Calculated properties

PBEsol run on CoAl (space group Cm), +2% biaxial strain in the (010) plane finished: N(E) within ~0.2 eV of EF = 0.864 states/eV per atom, spin polarisation near the Fermi level = -29.45 %, largest atomic spin magnetic moment = 0.702 μ_B, mean in-plane stress (negative in compression) = 5.852 GPa
PBEsol run on MgTiInC (space group P-6m2) finished: E_form = -0.29 eV atom⁻¹
GFN1-xTB (tight binding) run on CuPt-ordered In2PAs, ε_[0001] = +0.5%, uniaxial finished: volume per atom = 27.3 Å³ per atom
PBE+D3(BJ) run on Bi2Te2S (space group R-3m), (0001) plane strained biaxially by -0.8% finished: volume per atom = 30.2 Å³ per atom [measured: unstrained Bi2Te2S (R-3m): volume = 32.48 Å³/atom (diffraction)]